crystal; symmetry; case; functional; remark; result; expt.
α-Si3N4; P31c; -0.75% biaxial strain in the (0001) plane; DFT-PBE; -; calculated band gap Eg 4.8 eV; unstrained Si3N4 (P31c): optical gap = 5.6 eV (powder, diffuse reflectance edge)
LaYO3; P3m1; +2.4% uniaxial strain along [1-100], other dimensions held; HSE06@PBE; -; calculated band gap Eg 5.8 eV; -
CoNiB; Ima2; -; MACE-MPA-0 (machine-learned potential); -; ΔHf -0.3 eV per atom; -
BaPdF4; I4/mcm; -0.75% biaxial strain in the (110) plane; DFT-PBE; -; "E_strain 0.796 meV/atom; half-trace of the in-plane stress tensor (compression negative) -0.662 GPa"; -
Ge2VSbTe5; P3m1; -0.5% uniaxial strain along [11-20]; rev-vdW-DF2; -; strain averaged over the two transverse directions 0.153 %; -
Au2AgSn; Amm2; -; PW91; -; N(E) within ~0.2 eV of EF 0.288 states/eV per atom; -
Na4SrTe2F2; P4/mmm; -; PET-MAD-S 1.6+D3(BJ) (machine-learned potential); -; "elastic stiffness coefficient c11 55.98 GPa; elastic stiffness coefficient c12 20.49 GPa; elastic stiffness coefficient c13 0.88 GPa; elastic stiffness coefficient c33 9.27 GPa; elastic stiffness coefficient c44 -6.50 GPa"; -
LaTaO4; P2/c; +1% uniaxial strain along [001]; DFT-r2SCAN; -; "orientationally averaged effective hole mass (harmonic average) 1.920 m_0; E_strain 0.787 meV/atom; longitudinal stress in uniaxial tension (+) or compression (−) 1.853 GPa"; -
Ti4NbN5; C2/m; +1% biaxial strain in the (010) plane; DFT-r2SCAN; -; mean atomic volume 10 Å³ per atom; -
Li2GaAlGe2; F-43m; -; DFT-r2SCAN; doubtful: it includes the strain energy of another functional's geometry; total energy with respect to the R3m-ordered phase 0.129 meV/atom; -
VAsCl; P3m1; -; DFT-r2SCAN; -; "N(E) within ~0.2 eV of EF 0.479 states/eV per atom; spin polarisation near the Fermi level -1.92 %; largest on-site spin moment 1.014 μB"; -
HfVPtSe6; P3m1; +1% biaxial strain in the (11-20) plane; PBE+D3(BJ); -; "a-axis lattice constant 3.667 angstrom; lattice parameter c 16.90 angstrom; density 7.642 g cm⁻³; mean nearest-neighbour (NN) spacing 2.565 angstrom; minimum first-shell coordination distance d_min of V 2.531 angstrom; maximum distance from V to its first-shell neighbors 2.562 angstrom"; -